DFT-r2SCAN gives hexagonal LaCd₂ [No. 191] a magnetic moment of 0.10 Bohr magnetons per atom. r²SCAN+rVV10 predicts that monoclinic Cs₂HfO₃ [No. 12] has a cell volume per atom of 18.6 A^3/atom. DFT-r2SCAN predicts that tetragonal VMoBr₆ [No. 84] (remark: the magnetic order is undecided) has a magnetic moment of 0.12 Bohr magnetons per atom. DFT-r2SCAN gives hexagonal U₃HfSb₅ [No. 193] a ρ of 10.51 g/cm³, a formation energy with respect to competing phases of -66 meV/atom, a cohesive energy of 4.65 eV/atom and a DOS at E_F of 0.60 per eV per atom. r²SCAN+rVV10 predicts that KSrCl3 [R3c] has a magnetic moment of 0.00 Bohr magnetons per atom. DFT-HSE06 gives trigonal Cs₂NiI₆ [No. 164] a calculated minimum direct energy gap of 0.63 eV. DFT-r2SCAN predicts that tetragonal TcNi₆Ga [No. 123] has a formation energy of -0.10 eV/atom. r²SCAN+U predicts that Li6Ni13Si6O32 [C2/m] has a cell volume per atom of 9.0 A^3/atom. r²SCAN+U gives rhombohedral CoAlO₃ [No. 161] a G of 167 GPa and an elastic modulus (E) of 414 GPa. DFT-r2SCAN predicts that orthorhombic CsRbK₄O₃ [No. 40] has a calculated bandgap of 2.43 eV. PBEsol+U+V (U and V by linear response) gives tetragonal RbCu₃O₄ [No. 123] (element: Cu) a largest magnetic moment on any atom calculated with PBEsol+U+V of 0.66 μB. r²SCAN+rVV10 predicts that EuBiGeO6 [P312] has a magnetic moment of 0.67 Bohr magnetons per atom. RPBE against the same structure gives PbF2 [P4/nmm] (compare: structure) a RPBE energy above the lower-energy polymorph in the attempt's report of 76 meV/atom. DFT-r2SCAN predicts that monoclinic CdPdF₄ [No. 14] has a formation energy of -1.93 eV/atom. r²SCAN+rVV10 predicts that rhombohedral Ba₂AuAs [No. 166] (without spin polarization) has a ρ of 6.15 g/cm³ and a cohesive energy of 3.89 eV/atom. r²SCAN+U, with Eu²⁺ and U = 5 eV predicts that rhombohedral EuCO₃ (europium(II) carbonate) [No. 167] has a r2SCAN+U energy of the lowest unoccupied 4f state of 12.7 eV and a position of the highest occupied 4f level (r2SCAN+U) of 2.2 eV. DFT-r2SCAN gives rhombohedral Ga₄B₆O₁₅ [No. 146] a ρ of 3.64 g/cm³, a formation energy with respect to competing phases of 29 meV/atom and a cohesive energy of 6.00 eV/atom. r²SCAN+rVV10 predicts that Cu2PtCl6 [P21/c] has a formation energy of -0.71 eV/atom. DFT-r2SCAN predicts that orthorhombic Rb₂NaAg₂O₄ [No. 63] has a first-step weight loss due to O₂ release of 2.3 %. DFT-r2SCAN predicts that cubic V₂O₃ (vanadium sesquioxide) [No. 206] has a ρ of 4.86 g/cm³, a formation energy with respect to competing phases of 24 meV/atom, a cohesive energy of 6.19 eV/atom and a DOS at E_F of 0.56 per eV per atom. In the lab, V2O3 (R-3c) shows a cohesive energy of 6.21 eV per atom (heats of formation). In the lab, V2O3 (corundum, R-3c) shows a density of 4.87 g/cm³ (given as specific gravity). DFT-r2SCAN predicts that tetragonal LaMn₂Si₂ [No. 139] has a largest local moment of 3.53 μB, a magnetization of 0.00 T, a magnitude of the spin polarisation of the Fermi-level density of states of 0.0 % and a magnetic energy difference ΔE = E_other − E_FM (lowest-energy other order) of -127 meV per magnetic atom. In experiments on it, the ordered moment is 2.74 μB (for Mn, 4.2 K, neutron powder diffraction) and the net moment is 0.688 μB/atom (give or take 0.08, the ferromagnetic component of a canted order, at 3 K, by neutron diffraction, on a powder). DFT-r2SCAN predicts that V4IrPtB4 [Pmmm] (no spin) has a formation energy of -0.73 eV/atom. DFT-HSE06 gives orthorhombic BaSm₂CoO₅ [No. 71] a formation energy of -2.91 eV/atom. DFT-r2SCAN gives MgZrN2 [R-3m] a calculated minimum direct energy gap of 2.48 eV. r²SCAN+rVV10 gives rhombohedral CsRuCl₆ [No. 166] a calculated bandgap of 0.86 eV. DFT-HSE06 predicts that orthorhombic Cd₂OS [No. 26] has a cell volume per atom of 20.4 A^3/atom. DFT-r2SCAN predicts that rhombohedral Hg₃V₂O₈ [No. 166] has a ρ of 7.47 g/cm³, a formation energy with respect to competing phases of 60 meV/atom and a cohesive energy of 4.07 eV/atom. HSEsol predicts that monoclinic InSnI₂Cl [No. 8] has a calculated bandgap of 2.28 eV. DFT-r2SCAN predicts that Sr2BrCl3 [Pn-3m] has a magnetic moment of 0.00 Bohr magnetons per atom. DFT-r2SCAN gives orthorhombic TiRhAl [No. 62] (without spin polarization) a ρ of 6.73 g/cm³, a cohesive energy of 5.41 eV/atom and a DOS at E_F of 0.558 per eV per atom. r²SCAN+rVV10 predicts that tetragonal K₂Se (potassium selenide) [No. 136] has a cell volume per atom of 44.7 A^3/atom. In experiments on K2Se (Fm-3m), the volume is 37.69 Å³/atom (diffraction). r²SCAN+U predicts that AlMoO3 [R32] has a ρ of 5.60 g/cm³ and a formation energy with respect to competing phases of 56 meV/atom.